As2Se3 in P-3m1, #164
functional: PBEsol+D3(BJ)
V/N: 22 Å3/atom
expt.: As2Se3 (P21/c): volume = 25.62 Å³/atom (diffraction)

Ru2Se7Sr3 in I4/mmm, #139
functional: HSE
remark: doubtful: it includes the strain energy of another functional's geometry
E_form: -1.0 eV atom⁻¹